Simulation summary

When rhombohedral Nb3Sb2 (space group R-3m) (at 2 GPa) is calculated with PBEsol, the volume is 20.5 Å³/atom.

We ran PBEsol on monoclinic AgCu2AsTe3S (space group Cm) and found that its volume is 24.9 Å³/atom.

We ran r2SCAN on trigonal Mn2Pd3Ge (space group P-3m1) (at 6 GPa) and found that its volume is 14.4 Å³/atom.

We ran PBEsol on cubic BaNbO3 (+2% biaxial strain in the (110) plane) and found that its volume is 13.8 Å³/atom. Measurements on unstrained BaNbO3 (Pm-3m) find a volume of 13.18 Å³/atom (diffraction).

We ran r2SCAN on monoclinic In3Al2As2Sb3 (space group Cm) (-1% biaxial strain in the (001) plane) and found that its volume is 29.6 Å³/atom.

We ran LDA on cubic NbCu2 (space group Fd-3m) (remark: doubtful) and found that its volume is 13.1 Å³/atom.

We ran PBEsol on KAlO2 (space group Pbca) and found that its volume is 14.2 Å³/atom. Experiment gives it a volume of 14.35 Å³/atom (diffraction).

When BaZnS2O8 (space group P-3) is calculated with PBEsol, the volume is 13.2 Å³/atom.

When tetragonal CsK2AsO4 (space group I-42m) (+0.5% uniaxial strain along [110]) is calculated with PBEsol, the volume is 20.0 Å³/atom.

When tetragonal FeCoNi6 (space group P4/mmm) is calculated with LDA, the volume is 10.1 Å³/atom.

We ran r2SCAN on TiWAlC (space group P-6m2) (-1% uniaxial strain along [1-100]) and found that its volume is 13.3 Å³/atom.

We ran r2SCAN on orthorhombic K2SnHfSe4 (space group Cmmm) (P2/m order with 62% unlike pairs) and found that its volume is 28.8 Å³/atom.

We ran LAK on BaCaPH (space group P63mc) and found that its volume is 27.5 Å³/atom.

We ran BEEF-vdW on HfTa2VC3 (space group R3m) and found that its volume is 12.3 Å³/atom.

When tetragonal ZnCd2Sn3O6 (space group P4mm) (at 4 GPa) is calculated with rev-vdW-DF2, the volume is 15.3 Å³/atom.

When hexagonal VGe2 (vanadium digermanide) (space group P6222) is calculated with PBEsol, the volume is 14.3 Å³/atom.